First-principles data

Compound	Symmetry	System	Theory	Remark	Result	lab value
orthorhombic PbVO3Cl	Pnma	on the r2SCAN+rVV10 structure	HSE06 hybrid DFT	-	calculated band gap 3.18 eV	band gap 2.25 eV (powder, diffuse reflectance)
chalcopyrite silver aluminium diselenide	I-42d	-	DFT (PBEsol)	-	formation energy -0.57 eV per atom	-
Th2Se5	Pbcn	on the r2SCAN structure	DD-r2SCANH with spin-orbit coupling	-	calculated least direct gap 1.28 eV	-
trigonal SrMn2As2	P-3m1	-	r2SCANh	-	calculated least direct gap 2.01 eV	-
rock-salt RbBr	Fm-3m	-	BEEF-vdW	-	isotropic shear modulus 6.49 GPa; isotropic Young's modulus 16.5 GPa; isotropic Poisson's ratio 0.272; elastic constant C11 28.5 GPa; elastic constant C12 3.9 GPa; elastic constant C13 3.9 GPa	shear modulus 6.5 GPa (298 K, Hill average of single-crystal elastic constants, ultrasonic), Young's modulus 17 GPa (polycrystal, 298 K), Poisson's ratio 0.298 (NaCl structure, polycrystal, 298 K, Voigt-Reuss-Hill average of single-crystal constants, from single-crystal elastic constants), C11 31.55 GPa (fcc, single crystal, 300 K, adiabatic, ultrasonic), C12 4.82 GPa (single crystal, 260 K)
RbBa2P5O15	Pc	-	vdW-DF-cx	-	lattice constant a 8.702 Å; lattice constant b 7.310 Å; lattice constant c 13.894 Å; cell angle β 128.55 degrees	-
half-Heusler zirconium nickel stannide	-	on the r2SCAN structure	HSE06 with spin-orbit coupling	-	calculated band gap 0.58 eV	band gap 0.66 eV (half-Heusler, single crystal, ARPES)
half-Heusler LaPdBi	-	-	r2SCAN0	-	calculated least direct gap 1.69 eV	-
orthorhombic PbFeO(BO3)	Pnma	-	r2SCAN+U	-	calculated least direct gap 2.66 eV	-
orpiment (arsenious sulfide)	P2_1/c	on the r2SCAN+rVV10 structure	B3LYP	it relaxed far from the starting structure	calculated band gap 3.13 eV	band gap 2.7 eV (monoclinic alpha (orpiment), optical absorption)
cubic cobalt triantimonide (CoSb3)	Im-3	-	optB88-vdW	-	calculated least direct gap 0.08 eV	band gap 0.23 eV (skutterudite)
L12 PtCu3	-	-	HSEsol	-	lattice constant a 3.669 Å	a = 3.68 Å (cP4)